DFT results

compound, symmetry, system, functional, remark, result, experiment
rock-salt InTe, -, at 6 GPa, PBEsol, -, resistivity at 300 K 10.6 μΩ cm, -
TiSiC2, "P-4m2, No. 115", -, PBEsol, -, bulk modulus 190 GPa, -
LaH, P63/mmc, -, r2SCAN, -, density of states within about 0.2 eV of the Fermi level 0.623 states/eV per atom; mean Fermi velocity 3.249 10⁵ m/s, -
c-BAs, -, -, GFN1-xTB (tight binding), -, mean electron effective mass 0.35 electron masses, -
WMo2Pt, "P4/mmm, No. 123", -, PET-OMat-S (machine-learned potential), -, formation energy -0.07 eV per atom, -
wurtzite MgO, P63mc, on the lattice of ZnO, PBE, -, theoretical band gap 3.73 eV, unstrained MgO (Fm-3m): band gap = 7.8 eV
rock-salt MgS, Fm-3m, +3% uniaxial strain along [110], PBE, -, volume 18.1 Å³ per atom, unstrained MgS (Fm-3m): volume = 17.61 Å³/atom (diffraction)
Pb2ZnSe2Te, "I4/mmm, No. 139", -, PBEsol, -, volume 26.5 Å³ per atom, -
cubic Ca3PCl3, -, +1.5% biaxial strain in the (001) plane, PBEsol, -, lowest optical phonon at the zone centre (negative if imaginary) 70.59 cm⁻¹; mean lattice thermal conductivity at 300 K 3.612 W/(m K); lattice thermal conductivity across the c axis at 300 K 3.348 W/(m K); lattice thermal conductivity along the c axis at 300 K 4.139 W/(m K); mean lattice thermal conductivity at 300 K with a single isotope of each element 3.658 W/(m K), -
PbAs2O6, "P-31m, No. 162", on the lattice of PbSb2O6, LDA, -, theoretical smallest direct gap 1.128 eV, -
HfTiN, Pmn21, -, PBEsol, without LO-TO splitting, highest zone-center phonon frequency 600 cm⁻¹, -
Ag, -, +0.75% biaxial strain in the (001) plane, r2SCAN, -, "resistivity times mean free path, ρλ (in the basal plane) 8.493 10⁻¹⁶ Ω m²; resistivity times mean free path, ρλ (along c) 8.524 10⁻¹⁶ Ω m²; energy relative to the unstrained cell 0.432 meV/atom; mean in-plane stress, positive in tension 0.603 GPa", -